Simulation summary

formula, space group, method, remark, bulk modulus [GPa], observed
Ti2CSi, R-3m, PET-OMat-S (machine-learned potential), -, 158, -
WC-type MoN, -, PET-MAD-S 1.6 (machine-learned potential), -, 261, "MoN (δ, hexagonal): bulk modulus 345 GPa"
Sr2Hg4CdTl, R-3m, PBE, -, 30, -
CdPbBi2, P-4m2, PBE, -, 38, -
Ba2Ag2PBi, P-6m2, SevenNet-0 (machine-learned potential), -, 39, -
ScYAlN3, P3m1, PET-OMAD-S (machine-learned potential), -, 138, -
Fe2CoNi, P4/mmm, MEAM (force field), doubtful: the cell is unstable against strain in DFT, 196, -
NiSi, Pmmn, PBE, -, 170, "bulk modulus 162 GPa (powder, 300 K, diamond anvil cell XRD to 44 GPa)"